Simulation summary

Within revPBE, monoclinic AlSbO₄ in P2₁ (at a pressure of 1.5 GPa) (remark: doubtful: it includes the strain energy of another functional's geometry) is found to have a relative enthalpy ΔH vs. the P3121 polymorph of 54.93 meV atom⁻¹.
1T-SnSe₂ in P3̄m1 (biaxially strained by +1% in the (0001) plane) was studied in HSE06@PBE, where its theoretical band-gap energy equals 0.83 eV. When unstrained SnSe2 (P-3m1) is measured, the band gap is 1.0 eV.
tetragonal ordered Hf₀.₅Zr₀.₅C in P4/mmm was studied in PET-MAD-S 1.6 (machine-learned potential), where its bulk modulus equals 208 GPa.
hexagonal HfSi₂ in P6/mmm was studied in LDA, where its near-Fermi-level density of states (DOS, window half-width ≈ 0.2 eV) equals 0.539 states/eV per atom, its mean magnitude of the group velocity on the Fermi surface equals 7.212 10⁵ m/s and its total-energy difference E − E_Fddd equals 379.4 meV atom⁻¹.
rhombohedral ScAlO₃ in R3c (at the lattice parameters of GaAlO₃) was studied in GW (G₀W₀@PBE), where its theoretical min. direct gap equals 7.708 eV.
tetragonal SnCdSeTe in P4/mmm was studied in PET-OMAD-S (machine-learned potential), where its bulk modulus equals 54 GPa.
face-centered cubic Au (at a pressure of 8 GPa) was studied in PBE, where its mean atomic volume equals 17.1 A^3/atom. Experiment gives Au (Fm-3m) at ambient pressure a volume of 16.88 Å³/atom (293 K, diffraction).
Within PBEsol, tetragonal Ga₂AlSb₃ in I4̄m2 is found to have a mean atomic volume of 28.8 A^3/atom.
Within PBE+D3(BJ)+SOC, cubic CsNaSe in F4̄3m is found to have a mean atomic volume of 38.0 A^3/atom. Experimentally, CsNaSe (P4/nmm) has a volume of 33.56 Å³/atom (diffraction).
hexagonal ZrMoSe₄ in P6̄m2 was studied in rev-vdW-DF2, where its formation energy equals -0.88 eV/atom.
Within PBEsol, trigonal Al₂NP in P3m1 (+2.25% [0001]/[11̄00] shear strain) is found to have an E_strained − E_unstrained of 1.115 meV atom⁻¹ and a shear stress τ of 1.057 GPa.
trigonal TiCoNiSi₆ in P3m1 was studied in PET-OMat-S (machine-learned potential), where its VRH shear modulus G equals 64.44 GPa, its Hill-averaged Young's modulus equals 166.9 GPa, its second-order elastic constant C11 equals 211.6 GPa, its second-order elastic constant C12 equals 116.7 GPa, its second-order elastic constant C13 equals 78.94 GPa and its second-order elastic constant C33 equals 246.9 GPa.
tetragonal ScNbO₄ in P4̄m2 was studied in r²SCAN (remark: doubtful), where its CBM effective mass equals 0.68 m₀.
Within r²SCAN, YLuO3 in R-3c is found to have a CBM effective mass of 0.49 m₀.
Within r²SCAN, trigonal InBP₂ in P3m1 (at the lattice parameters of GaBP₂) is found to have a theoretical band-gap energy of 0.00 eV.
Within PBE, CoPd2Au2Cu in Pm (-1% biaxial strain in the (001) plane) is found to have a mean atomic volume of 15.0 A^3/atom.
Within PBE, monoclinic PtPdNi₂Si₄ in Pm is found to have a near-Fermi-level density of states (DOS, window half-width ≈ 0.2 eV) of 0.335 states/eV per atom.
Within PBE+U, triclinic Na₄V₃MnO₈ in P1̄ is found to have a lattice parameter along the a axis of 6.041 Å, a lattice parameter b of 6.195 Å and a unit-cell parameter c of 6.452 Å.
Within LAK, MgIn2SbP in P63mc (remark: doubtful: it includes the strain energy of another functional's geometry) is found to have a formation energy of -0.23 eV/atom.
Within r²SCAN, Sc4InN5 in R-3m (remark: doubtful: it includes the strain energy of another functional's geometry) is found to have a formation energy of -1.74 eV/atom.
Within r²SCAN, monoclinic ordered In₀.₆₂₅Al₀.₂₅Ga₀.₁₂₅Se in C2 is found to have an average Se-site bond length (first coordination sphere) of 2.620 Å.
Within PBE, InGaAlAs3 in Imm2 (-1% uniaxial strain along [010]) is found to have a lattice parameter along the a axis of 4.161 Å, a lattice parameter b of 4.124 Å, a unit-cell parameter c of 17.76 Å, a mass density of 4.753 g/cc, a mean distance to the closest neighbouring atom of 2.521 Å and a smallest first-neighbour distance of indium of 2.632 Å.
Within PBE, trigonal ordered Sn₀.₂₅Si₁.₂₅Ge₀.₅C in P3m1 (biaxially strained by +1.5% in the (101̄0) plane) is found to have a near-Fermi-level density of states (DOS, window half-width ≈ 0.4 eV) of 0.176 states/eV per atom, an E_strained − E_unstrained of 5.709 meV atom⁻¹ and an average in-plane stress (tensile positive) of 4.039 GPa.
Within optB86b-vdW, tetragonal ScPb₂BiO₆ in P4/mmm (at the lattice parameters of ScPb₂NbO₆) is found to have a theoretical min. direct gap of 0.449 eV.
Within LDA (VWN), half-Heusler DyPtBi is found to have a near-Fermi-level density of states (DOS, window half-width ≈ 0.2 eV) of 3.725 states/eV per atom, a mean magnitude of the group velocity on the Fermi surface of 0.430 10⁵ m/s, a spin polarization near the Fermi level of -94.52 % and a largest local spin magnetic moment μ_spin of 4.747 Bohr magnetons.
cubic FeO in Fm3̄m (biaxially strained by -2% in the (001) plane) was studied in PET-OMat-S (machine-learned potential), where its E_strained − E_unstrained equals 2.564 meV atom⁻¹ and its average in-plane stress (tensile positive) equals -3.264 GPa.
monoclinic TlV₃O₂F₆ in P2₁/c was studied in r²SCAN, where its largest local spin magnetic moment μ_spin equals 1.950 Bohr magnetons.
Bi3AlO6 in R3 was studied in HSE06@PBE, where its theoretical band-gap energy equals 3.39 eV.
Within PW91, orthorhombic SiO₂ in Pna2₁ (uniaxial [001] strain of -1.5%) (remark: doubtful) is found to have a harmonic mean of the directional hole effective masses of 2.198 m₀.
InAl3S6 in Cm was studied in r²SCAN, where its mean atomic volume equals 20.2 A^3/atom.
Within HSE06@PBE, orthorhombic ordered Sn₀.₅Ge₀.₅O in Cmc2₁ (at a pressure of 2 GPa) is found to have a theoretical band-gap energy of 2.07 eV.
trigonal ordered W₀.₇₅Mo₀.₂₅SeTe in P3m1 was studied in rev-vdW-DF2, where its mean atomic volume equals 22.9 A^3/atom.